Simulation summary

When AgLa (space group #62) is calculated with r2SCAN, from the Fermi surface, the average Drude plasma frequency is 2.35 eV. When NiAs-type vanadium phosphide (space group #194) is calculated with r2SCAN meta-GGA, the G-modulus is 111 GPa and the Young's modulus is 255 GPa. We ran HSE06 hybrid DFT on CaLu2O4 (space group Pnma) and found that its calculated energy gap is 5.38 eV. When AsCNb2 MAX phase is calculated with r2SCAN+rVV10, the calculated energy gap is 0.00 eV. Experiment gives AsCNb2 (P63/mmc) a band gap of 0 eV (a metal, no gap).